Simulation summary

Experiment gives KCl (Fm-3m) an electron affinity of 0.6 eV (published photoelectric threshold minus luminescence-excitation gap).
Q: What does PBE give for the (001) surface of rock-salt KCl [Fm-3m] (12.5 Å film)?
A: The CBM depth below vacuum is 1.20 eV.

Task: estimate the PET-OMat-S (machine-learned potential) result for B2 TiRu(110) (8.6 Å slab).
Answer: surface formation energy 2.52 J m⁻²

Measurements on undoped Si3N4 (amorphous) find a band gap of 5.0 eV (298 K).
Task: estimate the r2SCAN result for nitrogen-site selenium in willemite-II trisilicon tetranitride (on 1 of 16 sublattice sites).
Answer: computed largest Eg near the Fermi energy 2.604 eV and computed energy gap between occupied and unoccupied states 0.000 eV

Task: estimate the PBE+D3(BJ) result for a neutral vacant lutetium site in RbLuSe2 [R-3m] (28 atoms per supercell) (remark: doubtful: the moment doesn't fit the electron count, so bands are partly filled on this k-mesh).
Answer: computed largest Eg near the Fermi energy 2.123 eV and computed energy gap between occupied and unoccupied states 0.000 eV

Task: estimate the PBE result for a neutral vacant cadmium site in sphalerite-type cadmium(II) selenide (32 atoms per supercell) (remark: doubtful).
Answer: M_tot per cell 0.210 Bohr magnetons and largest atomic spin magnetic moment 0.020 Bohr magnetons

Task: estimate the PBEsol result for strontium-site silver in cubic perovskite strontium titanium trioxide (on 1 of 8 sublattice sites).
Answer: cell parameter a 3.883 angstrom, avg. dopant–NN distance (12 neighbors) 2.793 angstrom and per-atom volume change ΔV/V0 -0.311 %

Q: What does LDA give for BSbO4(110) [I41/amd] (8.9 Å slab)?
A: The computed direct gap Eg,dir is 1.562 eV.

Task: estimate the GFN1-xTB (tight binding) result for P substituting for S in a sheet of WS2 (under -2% of biaxial strain in its plane, 1 in 24).
Answer: computed largest Eg near the Fermi energy 2.262 eV and computed energy gap between occupied and unoccupied states 0.000 eV

Task: estimate the PBE result for Nb2AsP [Cm] (remark: without LO-TO splitting).
Answer: highest phonon wavenumber at q = 0 (without LO–TO splitting) 377 1/cm

Task: estimate the LDA result for Na2AgIn3S6 [C2/m] (remark: doubtful: it includes the strain energy of another functional's geometry).
Answer: heat of formation -0.82 eV atom⁻¹

Q: What does HSE03 give for Nb2WVO8 [Cmm2] (remark: not the ground state)?
A: The largest atomic spin magnetic moment is 1.482 Bohr magnetons.

Q: What does PBE give for ZrTiGeSi3(100) [C2] (8.7 Å slab)?
A: The workfunction is 4.04 eV.